Simulation summary

Cu2Co3Ni3 (P4mm)
functional: PBEsol
volume per atom: 10.6 A^3/atom

Fe2Co3Pd3 (P4mm), on the lattice of Fe2Co3Ni3
functional: PBEsol
maximum spin magnetic moment on a single atom: 2.757 μB

BSb, two-dimensional crystal
functional: PET-OMAD-S (machine-learned potential)
average in-plane Young's modulus of the sheet: 80.21 N/m

monoclinic Bi4O3S3 (P2/m), lattice parameters set to Y4O3S3 values
functional: SCAN
remark: doubtful: a control may not isolate what it is meant to, or may not be quite as described
theoretical minimum direct band gap: 0.684 eV

tetragonal Ba2TiSnO6 (P4/mmm), biaxially strained by -3% in the (001) plane
functional: PBE
volume per atom: 13.3 A^3/atom

sphalerite-type CdTe, biaxially strained by -1.5% in the (001) plane
functional: Stillinger-Weber (force field)
volume per atom: 33.9 A^3/atom
experimental value: unstrained CdTe (F-43m): volume = 34.01 Å³/atom (diffraction)

NiPdGeSi (Pm), -2% biaxial strain in the (100) plane
functional: PBE
average DOS within approximately ±0.2 eV of the Fermi level: 0.264 states/eV per atom

CrOCl, two-dimensional crystal
functional: PBEsol
electron affinity (EA): 4.88 eV

RuGe2 (Cmce), -2% biaxial strain in the (001) plane
functional: r²SCAN
average DOS within approximately ±0.4 eV of the Fermi level: 0.551 states/eV per atom
strain energy E_s: 5.326 meV atom⁻¹
average of the two in-plane principal stresses (tension taken as positive): -2.147 GPa

In2AsSb (P-4m2), -2.25% biaxial strain in the (100) plane
functional: r²SCAN
strain energy E_s: 9.796 meV atom⁻¹
average of the two in-plane principal stresses (tension taken as positive): -2.241 GPa

tetragonal Li3NbO8 (I-42m)
functional: MACE-MPA-0 (machine-learned potential)
remark: without LO-TO splitting
maximum zone-center phonon frequency (no LO-TO splitting): 842 cm⁻¹

orthorhombic InGaN2 (Pmc21)
functional: PBE+D3
volume per atom: 13.8 A^3/atom

cubic Ca3TaO4 (Pm-3m)
functional: PBEsol
remark: doubtful
average DOS within approximately ±0.4 eV of the Fermi level: 0.336 states/eV per atom

monoclinic Ge2STe (Cm), biaxially strained by +1% in the (001) plane
functional: PBEsol
remark: doubtful
hole conductivity effective mass (directional harmonic mean): 0.166 m₀

MgZnIn4O8 (F-43m)
functional: PBEsol
volume per atom: 12.8 A^3/atom

orthorhombic PdIn3 (Immm)
functional: MACE-MPA-0 (machine-learned potential)
volume per atom: 23.4 A^3/atom

A-type Y2O3, biaxially strained by +1% in the (0001) plane
functional: PBEsol
electron effective mass: 0.80 m₀

monoclinic HfNb2N3 (P2/m), at a pressure of 10 GPa
functional: r²SCAN
largest Hf–ligand distance in the first coordination shell: 2.216 Å
relative volume variation: -3.028 %

rhombohedral NaInPI (R3m)
functional: HSE06@PBE
theoretical band-gap energy: 1.42 eV

monoclinic Zr2V2WRe (C2/m), +4.5% [010]/[100] shear strain
functional: PET-OMAD-S (machine-learned potential)
strain energy E_s: 5.117 meV atom⁻¹
shear stress τ: 2.291 GPa

orthorhombic ZrCr2Nb2N5 (Imm2)
functional: r²SCAN
remark: not the ground state
magnetic moment: 0.55 μB/atom

orthorhombic Hf2ZrTiO8 (C222), uniaxial [001] strain of +0.8%
functional: PET-OMAD-S (machine-learned potential)
volume per atom: 13.3 A^3/atom

S-phase MgCuAl2, +2.25% [100]/[010] shear strain
functional: PET-OMAD-S (machine-learned potential)
strain energy E_s: 0.874 meV atom⁻¹
shear stress τ: 0.786 GPa

trigonal CdZnO2 (P3m1), biaxially strained by +1.5% in the (0001) plane
functional: r²SCAN
lattice strain perpendicular to the (0001) planes: -1.528 %

hexagonal ZrCr3B2 (P6/mmm)
functional: PBE
ρ: 6.480 g/cm^3
avg. NN distance r_NN: 2.294 Å
length of lattice vector a: 4.860 Å
cell parameter along the c axis: 3.367 Å
average of the 4 shortest interatomic distances from the Cr site: 2.192 Å

SnO2 (P3121)
functional: HSEsol
theoretical minimum direct band gap: 3.276 eV
experimental value: SnO2 (P42/mnm): band gap = 3.5 eV (n-type electrode)

orthorhombic Sr4In2PN (Amm2)
functional: MACE-MPA-0 (machine-learned potential)
volume per atom: 30.0 A^3/atom

white tin (Sn)
functional: GFN1-xTB (tight binding)
volume per atom: 22.2 A^3/atom
experimental value: volume = 27.06 Å³/atom (298 K, diffraction)

hexagonal RbVCl3 (P63/mmc), biaxially strained by +2.25% in the (0001) plane
functional: r²SCAN
theoretical band-gap energy: 1.40 eV

tetragonal CoFe (P4/nmm)
functional: PET-OMat-S (machine-learned potential)
formation enthalpy: 0.05 eV per atom

tetragonal perovskite PbTiO3, (001)-plane biaxial strain: +2.4%, cell clamped out of plane
functional: MACE-MPA-0+D3(BJ) (machine-learned potential)
strain energy E_s: 14.29 meV atom⁻¹
average of the two in-plane principal stresses (tension taken as positive): 6.865 GPa

wurtzite GaN, uniaxial [11-20] strain of +1%
functional: GFN1-xTB (tight binding)
frequency of the lowest Γ-point optical mode (negative values denote imaginary frequencies): 96.80 cm⁻¹